Computed values

MACE-MPA-0 (machine-learned potential) predicts that cubic Nb₃Sn (+0.8% uniaxial deformation along [001]) has a V/N of 19.1 Å³/atom. Experiment gives unstrained Nb3Sn (Pm-3n) a volume of 18.49 Å³/atom (diffraction). PET-OMat-S (machine-learned potential) gives HfTiZrNi₄Sb₄ (I4̄, #82) a formation enthalpy of -0.57 eV per atom. DFT (PBEsol) predicts that M-YTaO₄ (C2/c, #15) (remark: without LO-TO splitting) has a maximum zone-center phonon frequency (no LO-TO splitting) of 805 cm^-1. Experimentally, YTaO4 (C2/c) has a highest zone-centre phonon of 825 cm⁻¹ (powder, Raman at room temperature). DFT (PBEsol) gives K₂NaLiTe₂ (P4̄m2, #115) a B0 of 20 GPa. DFT (PBEsol) predicts that MgLaPdSi₂ (I4̄m2, #119) has a B0 of 103 GPa. HISS predicts that CaAuB (P6̄m2, #187) (fixed CaIrB cell) (remark: doubtful) has an average Fermi velocity of 7.077 10⁵ m/s. DFT (PBEsol) gives TaCo₂B₂ (I4/mmm, #139) (under biaxial strain of -0.75% in the (110) plane) (remark: without LO-TO splitting) a maximum zone-center phonon frequency (no LO-TO splitting) of 696 cm^-1. rVV10 gives Ge₂PtSe₅S (Cm, #8) a V/N of 22.7 Å³/atom. PET-OMat-S (machine-learned potential) predicts that HgGeSb₂ (R3̄m, #166) (fixed InGeSb₂ cell) (remark: without LO-TO splitting) has a maximum zone-center phonon frequency (no LO-TO splitting) of 124 cm^-1. RPA@r2SCAN predicts that CdB2GeO6 (R-3) has a formation enthalpy of -2.17 eV per atom. mBEEF predicts that NaLiRaSnSe₄ (I4̄, #82) has a hole conductivity effective mass (directional harmonic mean) of 1.361 m_0 and a ΔE_mix vs. I4̄2m Li₂RaSnSe₄ and I4̄2m Na₂RaSnSe₄ of -8.668 meV/atom. MS0 gives SnGeSiN4 (Imma) (remark: doubtful: it includes the strain energy of another functional's geometry) a formation enthalpy of -0.08 eV per atom. MACE-MPA-0 (machine-learned potential) gives CdGa₄Bi₄Se (R3m, #160) a formation enthalpy of -0.11 eV per atom. SevenNet-l3i5 (machine-learned potential) predicts that Cu2HgSiSeS2Te (Cm) has a V/N of 22.8 Å³/atom. DFT-LDA predicts that Cd₂Mn₂SeTe₃ (P3m1, #156) (remark: not the ground state) has a largest local magnetic moment (spin contribution) of 4.205 μ_B. r2SCAN meta-GGA predicts that AgAlSe₂ (P3m1, #156) (+0.75% uniaxial deformation along [11̄00]) has a lowest zone-center optical phonon frequency (negative if imaginary) of 41.04 cm^-1.